When TaBeGe (P63/mmc) is calculated with r2SCAN, the shear modulus is 97.2 GPa and the modulus of elasticity in tension is 247 GPa.

We ran r2SCAN on Hf3Ru2Pt7 (#123) and found that its shear modulus is 124 GPa and its modulus of elasticity in tension is 320 GPa.

We ran r2SCAN+rVV10 on holmium oxide chloride (HoOCl) (#166) and found that its shear modulus is 24 GPa and its modulus of elasticity in tension is 62 GPa.

When Y3O4Cl (#166) is calculated with r2SCAN+rVV10, the shear modulus is 27.9 GPa and the modulus of elasticity in tension is 74.5 GPa.

We ran r2SCAN on MnCuGa (#194) and found that its shear modulus is 67 GPa and its modulus of elasticity in tension is 168 GPa.

When LuCuSn (#216) is calculated with r2SCAN, the shear modulus is 58 GPa and the modulus of elasticity in tension is 143 GPa.

When LaCoRuAs2 (#66) is calculated with r2SCAN, the shear modulus is 50 GPa and the modulus of elasticity in tension is 131 GPa.

When rubidium hexachloroplumbate(IV) (Rb2PbCl6) (#225) is calculated with r2SCAN, the shear modulus is 7 GPa and the modulus of elasticity in tension is 19 GPa.

We ran r2SCAN on MgPt2Ga (#139) and found that its shear modulus is 65 GPa and its modulus of elasticity in tension is 173 GPa.

When Ti3Pd5 (P4/mmm) is calculated with r2SCAN, the shear modulus is 49 GPa and the modulus of elasticity in tension is 133 GPa.

When cinnabar-type mercury(II) selenide (#152) is calculated with r2SCAN+rVV10, the shear modulus is 14 GPa and the modulus of elasticity in tension is 36 GPa. In the lab, HgSe (F-43m) shows a shear modulus of 14.8 GPa (isotropic average of measured elastic constants).

We ran r2SCAN+rVV10 on YAgSe2 (#19) and found that its shear modulus is 25 GPa and its modulus of elasticity in tension is 66 GPa.

When Yb3CdIn2 (#164) is calculated with r2SCAN, the shear modulus is 20.9 GPa and the modulus of elasticity in tension is 54 GPa.

When CaPd2Sb (Fm-3m) is calculated with PBE, the shear modulus is 14 GPa and the modulus of elasticity in tension is 40 GPa.

When NiIrZnAl (R3m) is calculated with r2SCAN, the shear modulus is 58.1 GPa and the modulus of elasticity in tension is 159 GPa.

We ran r2SCAN+rVV10 on BaTe2 (I4/mcm) and found that its shear modulus is 18 GPa and its modulus of elasticity in tension is 46 GPa.

We ran r2SCAN+rVV10 on PaSbTe (#129) (no spin) and found that its shear modulus is 40.2 GPa and its modulus of elasticity in tension is 103 GPa.

When Hf2Au2Sn (P42/mnm) is calculated with r2SCAN, the shear modulus is 39 GPa and the modulus of elasticity in tension is 106 GPa.

When LiIrAl2 (#225) is calculated with r2SCAN, the shear modulus is 68 GPa and the modulus of elasticity in tension is 177 GPa.

We ran r2SCAN+rVV10 on LiHoS2 (#166) and found that its shear modulus is 35 GPa and its modulus of elasticity in tension is 87 GPa.

We ran PBE on TiNiAs (#62) and found that its shear modulus is 69 GPa and its modulus of elasticity in tension is 181 GPa.

We ran r2SCAN on Ti2VWC4 (#139) and found that its shear modulus is 224 GPa and its modulus of elasticity in tension is 543 GPa.

When Cu4TiSe4 (#121) is calculated with r2SCAN+rVV10, the shear modulus is 32.6 GPa and the modulus of elasticity in tension is 85.3 GPa.

We ran r2SCAN+rVV10 on PdGeS (Pmn21) and found that its shear modulus is 54 GPa and its modulus of elasticity in tension is 141 GPa.